First-principles data

Q: What does LDA (VWN) give for boron nitride (P-6m2, No. 187)?
A: The calculated E_gap is 4.16 eV.
Measurements on it find an optical gap of 6.04 eV (deep-UV cryogenic micro-photoluminescence of the exciton).

Q: What does RPBE give for an Au substitutional on Rh (Au_Rh) in Al2RhRu (P4/mmm, No. 123) (doped with 12.5% gold)?
A: The near-Fermi-level density of states (DOS, window half-width ≈ 0.4 eV) is 0.334 states/eV per atom.

Task: estimate the r2SCAN result for a Nb substitutional on Ta (Nb_Ta) in C2MoTa (P-6m2, No. 187) (doped with 11.1% niobium).
Answer: lattice constant a 2.974 Å, c-axis length 5.691 Å, average of the 6 shortest interatomic distances from the doping site 2.275 Å and change in cell volume per atom 0.071 %

Task: estimate the PBEsol result for a (11-20)-cut slab of AsGaInP (~8 Å thick, indexed on the ordered crystal's axes).
Answer: ionisation energy 5.23 eV

Q: What does HSE03 give for the (001) face of rutile hafnium(IV) oxide (P42/mnm, No. 136) (4.8-Å-thick slab)?
A: The calculated smallest direct gap is 3.636 eV.
Experiment gives bulk HfO2 (phase not stated) a smallest direct gap of 5.9 eV.

Task: estimate the PBEsol result for the (11-20) face of C2ScTa (R-3m, No. 166) (9.5-Å-thick slab).
Answer: mean nearest-neighbour (NN) spacing 2.129 Å, slab thickness between the outermost nuclei 7.878 Å and separation of the closest pair of atoms 2.036 Å

Task: estimate the PET-OMAD-S (machine-learned potential) result for In2PSb (P3m1).
Answer: bulk elastic modulus 50 GPa

Q: What does r2SCAN+rVV10 give for a sheet of ZnWO4 (C2/c) (1 layer)?
A: The formation energy per atom is -2.07 eV per atom.

Q: What does MACE-MPA-0 (machine-learned potential) give for the (010) face of TaW (Cmmm, No. 65) (11.6-Å-thick slab)?
A: The surface energy per unit area is 2.79 J/m².

Task: estimate the PBE result for HfZrC2 (P4/mmm).
Answer: formation energy per atom -0.97 eV per atom

Task: estimate the HSE06@PBE result for LiInBr2I2 (P2/m).
Answer: calculated E_gap 2.21 eV

Task: estimate the PBEsol result for the (100) surface of CoNi2Al3 (Cmmm) (4.0 Å film).
Answer: mean nearest-neighbour (NN) spacing 2.449 Å, slab thickness between the outermost nuclei 2.313 Å and separation of the closest pair of atoms 2.417 Å

Task: estimate the PBEsol result for CuS2Zn (P3m1, No. 156).
Answer: near-Fermi-level density of states (DOS, window half-width ≈ 0.2 eV) 0.461 states/eV per atom and mean Fermi velocity ⟨vF⟩ 4.011 10⁵ m/s

Task: estimate the PET-OMat-S (machine-learned potential) result for the (100) face of carborundum (C2/m, No. 12) (14.9-Å-thick slab).
Answer: surface energy per unit area 1.41 J/m²
When SiC (hexagonal, P63mc) is measured, the mean surface energy is 3 J/m².

Task: estimate the r2SCAN+SOC result for the (100) face of GeTeTh (I4/mmm, No. 139) (6.3-Å-thick slab) (remark: doubtful: the cells may differ in a second way, such as a distortion that only some of them made, so their differences needn't come from the stated change).
Answer: work function Φ 4.12 eV

Task: estimate the PBEsol result for the (110) face of half-Heusler NiSbSc (19.2-Å-thick slab).
Answer: EA 3.82 eV

Task: estimate the MACE-MPA-0+D3(BJ) (machine-learned potential) result for Hf2ZrTiN4Br4 (Fmm2).
Answer: atomic volume 20.2 Å3/atom

Q: What does r2SCAN give for a neutral Ir-on-Ge antisite (Ir_Ge) in ordered IrSi0.25Ge0.75 (R3, No. 146) (periodic cell with 32 atoms)?
A: The near-Fermi-level density of states (DOS, window half-width ≈ 0.4 eV) is 0.360 states/eV per atom.

Q: What does PBEsol give for a Te substitutional on P (Te_P) in gallium monophosphide (1 out of 16)?
A: The substitution energy E_sub is 1.53 eV.

Task: estimate the PBEsol result for the (100) face of ordered Ta0.5Nb0.5Te4 (P422, No. 89) (13.0-Å-thick slab).
Answer: mean nearest-neighbour (NN) spacing 2.867 Å, slab thickness between the outermost nuclei 10.74 Å and separation of the closest pair of atoms 2.844 Å

Task: estimate the PBE+D3 result for In2Al3As2P3 (Cm).
Answer: hole effective mass (harmonic mean over directions) 0.383 m_0

Q: What does PBEsol give for the (11-20) surface of IrCu (R-3m) (8.0 Å film)?
A: The surface energy per unit area is 2.66 J/m².

Q: What does PET-MAD-S 1.6+D3(BJ) (machine-learned potential) give for the (11-20) face of Cd2S2SeZn (P3m1, No. 156) (6.2-Å-thick slab)?
A: The surface energy per unit area is 0.61 J/m².

Q: What does revPBE+D3(BJ) give for cadmium tetraphosphide (P21/c, No. 14)?
A: The calculated E_gap is 0.24 eV.
Measurements on CdP4 (P21/c) find a band gap of 0.91 eV.

Q: What does LAK give for a Bi substitutional on Ge (Bi_Ge) in ordered Si0.5Ge0.25Sn0.25 (R3m, No. 160) (1 out of 7) (remark: doubtful: it includes the strain energy of another functional's geometry)?
A: The substitution energy E_sub is 1.78 eV.

Task: estimate the r2SCAN+D3(BJ) result for the (10-11) face of ilmenite potassium metaantimonate (13.6-Å-thick slab).
Answer: EA 1.81 eV

Q: What does HSE06@PBE give for the (010) surface of MgSiAs2 (Pna21) (8.4 Å film)?
A: The calculated smallest direct gap is 2.063 eV.
As measured, bulk MgSiAs2 (I-42d) has an optical gap of 1.83 eV (at an unstated temperature).

Q: What does PBE0 give for the (010) surface of YSc2N3 (C2/m) (14.8 Å film)?
A: The calculated E_gap is 1.79 eV.

Task: estimate the PBEsol result for a (10-10)-cut slab of zinc monoxide (about 11 Å thick, with magnesium in place of the outermost zinc).
Answer: EA 3.96 eV

Task: estimate the PBEsol result for CdHgSeTe (R3m, No. 160).
Answer: atomic volume 31.5 Å3/atom

Task: estimate the PBEsol result for a neutral S vacancy (V_S) (site 2 of 3) in a sheet of Nb2PdS6 (periodic cell with 27 atoms).
Answer: work function Φ 5.66 eV

Q: What does r2SCAN give for the (010) face of Al3As3GaIn2P3 (Cm, No. 8) (18.2-Å-thick slab)?
A: The EA is 4.04 eV.